Simulation summary

Formula; Space group; System; Theory; Remark; Result; measured
CaCoOTe; P63mc; -; r2SCAN+rVV10; -; average volume per atom 20 Å³ per atom; -
PtGa₃(NO₂)₄(NO₃)₁₆; No. 5; (001)-oriented surface; r2SCAN+rVV10; perhaps lowered by a distortion; surface energy γ 0.2 J/m2; -
FeNiPt₂; No. 123; -; DFT-r2SCAN; -; "ρ 15.49 g cm⁻³; E_hull (compound itself excluded from the hull) -25 meV per atom; energy of cohesion 5.47 eV/atom; DOS at the Fermi level 0.54 per eV per atom"; density 15.39 g/cm³ (ferronickelplatinum, calculated from X-ray cell)
sillenite-type Bi₁₂GeO₂₀; -; -; DD-r2SCANH with spin-orbit coupling; -; calculated band gap Eg 3.8 eV; band gap 3.25 eV (optical)
silver tellurite; No. 14; (100)-oriented surface; r2SCAN+rVV10; -; "semilocal EA 3.16 eV; depth of the valence band maximum below the vacuum level in semilocal DFT 5.25 eV"; -
FeMoO₄Cl; No. 129; -; r2SCAN+U+rVV10; -; compression modulus 47 GPa; -
wurtz-stannite Ag₂CdSiS₄; -; substitutional nickel on the silver site (Ni_Ag); the study of a defect (r2SCAN, along one configuration coordinate); -; "full width at half-maximum (FWHM) of the defect-related PL band at 300 K 0.28 eV; HR factor of the defect 6.1"; -
Al₃TiN₄; No. 221; neutral missing nitrogen atom (v_N), N-rich; DFT-r2SCAN; -; defect formation energy 3.7 eV; -
GdNiGa₂; No. 63; -; DFT-r2SCAN; -; average volume per atom 17 Å³ per atom; -
Ga3AlN4; Pm; -; r2SCAN+rVV10; -; "interband spacing to the next-higher band at the electron band edge 2.41 eV; smallest energy separation to the next band among states near the valence band maximum 0.01 eV; mh* along the lightest direction 1.07 m0; highest hole effective mass in any crystal direction 2.20 m0; abs(Ev↑ − Ev↓) 0.00 eV; energy separation between the highest and second-highest valence bands at the VBM k-point 0.03 eV"; -
Co₃InN; No. 221; neutral missing nitrogen atom (v_N); DFT-r2SCAN; -; net moment change per monovacancy (ΔM_vac) -0.78 Bohr magnetons; -
Nb₂RuB₂; No. 128; interstitial helium (Heᵢ); DFT-r2SCAN; -; "binding energy of a single interstitial He atom -5.17 eV; lattice volume expansion due to a single helium interstitial 4.4 Å³; change in total magnetic moment of the cell on adding one He atom 0.00 Bohr magnetons"; -
KYSiS₄; No. 4; -; DFT-HSE06; -; average volume per atom 25 Å³ per atom; -
indium manganite; No. 194; -; DFT-r2SCAN; -; average volume per atom 12 Å³ per atom; -
CaNi2SiP; P4/nmm; (103) surface, no spin; DFT-r2SCAN; -; surface energy γ 1.3 J/m2; -
Ba₅In₂Bi₆; No. 55; (120)-oriented surface; r2SCAN+rVV10; -; surface energy γ 0.5 J/m2; -